DFT results

At the hybrid DFT (HSE06) level, Ga₃N₂As in P6₃mc, No. 186 shows a calculated VBM–CBM gap of 0.0 eV.
At the hybrid DFT (HSE06) level, TiNbCN in P2/m, No. 10 (in the VTiCN lattice) shows a calculated VBM–CBM gap of 0.0 eV.
At the hybrid DFT (HSE06) level, WHfSe₂Te₂ in P6̄m2, No. 187 (in the VWSe₂Te₂ lattice) shows a calculated VBM–CBM gap of 0.0 eV.
According to DFT (PBEsol), MgMn3SeSTe2 in Pm (on the lattice of MgCd3SeSTe2) has a calculated VBM–CBM gap of 0.2 eV.
According to HSE12s, In2Ga2PAs3 in P3m1 (at 6 GPa) has a calculated VBM–CBM gap of 0.9 eV.
According to PBEsol0, CuPt-ordered InAlP2 in R3m (+2% uniaxial strain along [0001]) has a calculated VBM–CBM gap of 2.5 eV. As measured, Al0.5In0.5P (alloy, F-43m) has a smallest direct gap of 2.61 eV (film, 6e+17 carriers per cm³, p-type cladding layer in laser structure, photoreflectance).
At the DFT (PBEsol) level, ordered Mg₀.₂₅Cd₀.₅Zn₀.₂₅ in Fm3̄m, No. 225 shows a calculated VBM–CBM gap of 0.0 eV.
At the hybrid DFT (HSE06) level, PtNb in Amm2, No. 38 shows a calculated VBM–CBM gap of 0.0 eV. In the lab, PtNb (phase not stated) shows a band gap of 0 eV (a metal, no gap).
At the HISS level, ordered RbAgSe₀.₅Te₀.₅ in P6̄m2, No. 187 shows a calculated VBM–CBM gap of 1.0 eV.
According to hybrid DFT (HSE06), ordered Si₀.₅Ge₀.₅ in Cm, No. 8 (at 3 gigapascals) has a calculated VBM–CBM gap of 1.0 eV. Measurements on Si0.5Ge0.5 (alloy, amorphous) find an optical gap of 1.45 eV (film, hydrogenated a-Si,Ge:H, about 50 at.% Ge, glow discharge, Tauc plot).
According to DSH, TaKO₃ in R3̄, No. 148 has a calculated VBM–CBM gap of 7.7 eV. When TaKO3 (perovskite, Pm-3m) is measured, the band gap is 3.6 eV.
At the PBEsol+D3(BJ) level, InAu in P1̄, No. 2 shows a calculated VBM–CBM gap of 0.0 eV. When InAu (phase not stated) is measured, the band gap is 0 eV (a metal, no gap).
According to r2SCAN+SOC, Sn₃Si₄Ge₇ in R3m, No. 160 has a calculated VBM–CBM gap of 0.0 eV.
According to DFT (r2SCAN), TaFeRh2 in P4/mmm (on the lattice of TaRuRh2) has a calculated VBM–CBM gap of 0.0 eV.
At the HSE06+D3(BJ) level, ordered Zr₀.₅Ti₀.₅Te₂ in P2/m, No. 10 (under +5.4% shear between [010] and [100]) shows a calculated VBM–CBM gap of 0.0 eV.
According to hybrid DFT (HSE06), CdAg₂GeSe₄ in I4̄, No. 82 has a calculated VBM–CBM gap of 1.1 eV.
At the DFT (r2SCAN) level, KAsF₄ in C2, No. 5 ((001) in-plane biaxial strain of -0.75%) shows a calculated VBM–CBM gap of 5.3 eV.
According to vdW-DF3-opt1, BaMgS2 in Pmmn has a calculated VBM–CBM gap of 2.2 eV.
At the HSEsol level, SrGe₂ in R3̄m, No. 166 shows a calculated VBM–CBM gap of 0.0 eV.
According to HSE12, RuNiCaGe₂ in I4̄m2, No. 119 has a calculated VBM–CBM gap of 0.0 eV.
According to DFT (r2SCAN), ScYNaKSe₄ in P2/m, No. 10 has a calculated VBM–CBM gap of 1.9 eV.
According to vdW-DF3-opt2, Pb₂HgCl₄ in C2/m, No. 12 (in the HgPb₂Br₄ lattice) has a calculated VBM–CBM gap of 1.9 eV.
According to DFT (r2SCAN), CsZnSb in F-43m has a calculated VBM–CBM gap of 0.0 eV.
At the r2SCAN+D3(BJ) level, BiTeCl in P6₃mc, No. 186 shows a calculated VBM–CBM gap of 1.5 eV. As measured, it has a band gap of 0.7 eV (polar hexagonal layered, optical spectroscopy).